formula	space group	case	theory	remark	surface energy σ [J m⁻²]	observed
(11-20)-oriented WC-type NTa surface	-	10.2 Å thick film	r2SCAN	-	3.45	-
(0 1 0)-oriented monoclinic AgAl3 surface	C2/m	8.9 Å thick film	PBE+D3(BJ)	-	1.27	-
(0 0 1)-oriented ε-FeSi surface	P213	11.2 Å thick film	PBEsol	doubtful: it includes the strain energy of another functional's geometry	2.70	-
(1 0 0)-oriented orthorhombic MoSi6VW surface	Fmm2	6.7 Å thick film	PBE	doubtful: it includes the strain energy of another functional's geometry	2.20	-
(11-20)-oriented rhombohedral ordered Sc0.5Al0.5N surface	R3m	8.1 Å thick film	vdW-DF-cx	doubtful: it includes the strain energy of another functional's geometry	1.83	-
(10-10)-oriented trigonal ordered CuIn0.5Ga0.5O2 surface	P-3m1	5.4 Å thick film	PBEsol	-	0.65	-
(1 1 1)-oriented Pt surface	-	6.8 Å thick film	PBE	doubtful: it includes the strain energy of another functional's geometry	1.44	Pt (Fm-3m): mean surface energy = 2.49 J/m² (by extrapolating the liquid's surface tension to 0 K)
(0 1 0)-oriented orthorhombic FeSb2 surface	Pnnm	16.1 Å thick film	PBEsol	doubtful	1.28	-
(11-20)-oriented rhombohedral ordered HgSe0.5Te0.5 surface	R3m	6.9 Å thick film	PBE	-	0.12	-
(1 0 0)-oriented orthorhombic PtRu surface	Pmn21	5.4 Å thick film	r2SCAN	-	2.59	-
Mo	Im-3m	(001) surface, 6.3 Å film	PBEsol	-	3.54	Mo (bcc, Im-3m): mean surface energy = 2.2 J/m²
(10-10)-oriented trigonal Co2Pd surface	P-3m1	4.6 Å thick film	PBE	-	1.88	-
(11-20)-oriented trigonal CSi3 surface	P3m1	6.7 Å thick film	CHGNet 0.3.0 (machine-learned potential)	-	0.73	-
(1 1 0)-oriented cubic InN surface	F-43m	5.3 Å thick film	revPBE+D3(BJ)	doubtful: it includes the strain energy of another functional's geometry	1.73	-
(1 0 0)-oriented monoclinic CoNiSi2 surface	P21	8.8 Å thick film	r2SCAN	-	2.09	-
InGaP2	P3m1	(11-20) surface, 4.0 Å film	PBE	-	0.43	-
(11-20)-oriented hexagonal ordered Ta0.5Nb0.5C surface	P-6m2	7.6 Å thick film	r2SCAN	doubtful: it includes the strain energy of another functional's geometry	2.57	-
(0 1 0)-oriented monoclinic Al3As4Ga3Sb2 surface	Cm	18.8 Å thick film	SevenNet-0 (machine-learned potential)	-	0.59	-
(1 1 1)-oriented cubic Al3Zn surface	Pm-3m	7.0 Å thick film	PBEsol	doubtful: it includes the strain energy of another functional's geometry	0.88	-
(0001)-oriented rhombohedral Mo2Nb2W surface	R-3m	13.8 Å thick film	PBE	doubtful: it includes the strain energy of another functional's geometry	3.24	-
(0 1 0)-oriented orthorhombic CoH3Zr surface	Cmcm	20.6 Å thick film	PBEsol	-	2.53	-
Mn2NiZn	P4/mmm	(110) surface, 4.1 Å film	PBEsol	-	1.82	-
(0 0 1)-oriented rock-salt HfN surface	Fm-3m	6.7 Å thick film	r2SCAN	doubtful: it includes the strain energy of another functional's geometry	1.63	-
(0 1 0)-oriented orthorhombic ordered CaSn0.5Ge0.5 surface	Amm2	4.7 Å thick film	PBE	-	0.83	-